Calculated properties

When magnesium cadmium copper oxide (MgCdCu2O4) [Pm, #6] is calculated with PBEsol, the formation energy from the elements is -1.1 eV atom⁻¹.
Measurements on TiZrO4 (Pbcn) find a formation enthalpy of -2024.1 kJ/mol (298 K). We ran PBE on titanium zirconium oxide (TiZrO4) [P-4m2, #115] and found that its formation energy from the elements is -3.1 eV atom⁻¹.
When lanthanum cobalt silicide (La3Co4Si4) [Immm, #71] is calculated with PBE, the formation energy from the elements is -0.6 eV atom⁻¹.
We ran PBE on bismuth scandium aluminum oxide (BiScAl2O6) [I-42m, #121] (remark: doubtful: it includes the strain energy of another functional's geometry) and found that its formation energy from the elements is -2.5 eV atom⁻¹.
When Ga2GeO7Si [Cm, #8] is calculated with MACE-MPA-0 (machine-learned potential), the formation energy from the elements is -2.2 eV atom⁻¹.
When Al3NPAs [P3m1] is calculated with PBEsol, the formation energy from the elements is -0.5 eV atom⁻¹.
We ran PET-OMAD-S (machine-learned potential) on vanadium indium carbide (V4InC3) [P63/mmc, #194] and found that its formation energy from the elements is -0.5 eV atom⁻¹.
We ran PBEsol on In2S2Se [Cc, #9] and found that its formation energy from the elements is -0.5 eV atom⁻¹.
When calcium zirconium titanium oxide (Ca2ZrTiO6) [P4mm, #99] is calculated with PBEsol, the formation energy from the elements is -3.2 eV atom⁻¹.
When ReSSe [R3m, #160] is calculated with r2SCAN (remark: doubtful: it includes the strain energy of another functional's geometry), the formation energy from the elements is -0.2 eV atom⁻¹.
When Cu2ZnPbS4 [Pmn21] is calculated with PBEsol, the formation energy from the elements is -0.4 eV atom⁻¹.
When CrPS3 [C2/m, #12] is calculated with rVV10, the formation energy from the elements is -0.5 eV atom⁻¹.
Experiment gives Nb2O5 (phase not stated) a formation enthalpy of -1900 kJ/mol, or -2.813 eV/atom (298 K). When Nb2O5 (niobium(V) oxide) [Cmmm, #65] is calculated with SevenNet-0+D3(BJ) (machine-learned potential), the formation energy from the elements is -2.5 eV atom⁻¹.
We ran PW91 on Pb2ZrTiO6 (PZT 50/50) [Pmm2, #25] (remark: doubtful: it includes the strain energy of another functional's geometry) and found that its formation energy from the elements is -2.4 eV atom⁻¹.
When aluminum tantalum carbide (AlTaC2) [P3m1, #156] is calculated with SCAN (remark: doubtful: it includes the strain energy of another functional's geometry), the formation energy from the elements is 0.0 eV atom⁻¹.
When intermetallic NaMgPt4 [P-6, #174] is calculated with SevenNet-0 (machine-learned potential), the formation energy from the elements is -0.4 eV atom⁻¹.
When Al2Ga2N3P [Pm, #6] is calculated with PBEsol+D3 (remark: doubtful: it includes the strain energy of another functional's geometry), the formation energy from the elements is -0.7 eV atom⁻¹.
We ran PBE on Co3Ge2NiSi2 [Pm, #6] (remark: doubtful: it includes the strain energy of another functional's geometry) and found that its formation energy from the elements is -0.4 eV atom⁻¹.
Measurements on KNbO3 (orthorhombic perovskite, Amm2) find a formation enthalpy of -1336 kJ/mol (powder, 298 K, oxide melt solution calorimetry with thermochemical cycle). When KNbO3 [R-3] is calculated with PBE (remark: doubtful: it includes the strain energy of another functional's geometry), the formation energy from the elements is -2.5 eV atom⁻¹.
We ran PBEsol on zirconium tantalum titanium silicide (ZrTaTi2Si4) [Pmmm, #47] and found that its formation energy from the elements is -0.5 eV atom⁻¹.
We ran r2SCAN on Sr2ZrGeO6 [Fm-3m] and found that its formation energy from the elements is -3.1 eV atom⁻¹.
When Cl3Na2P3Ta2 [Amm2, #38] is calculated with PBE, the formation energy from the elements is -0.5 eV atom⁻¹.
When V2RuFe [P4/mmm] is calculated with PBEsol, the formation energy from the elements is -0.2 eV atom⁻¹.
We ran PBEsol on TaNb2C3 [C2/m] (C2/m order with 39% unlike pairs) and found that its formation energy from the elements is -0.6 eV atom⁻¹.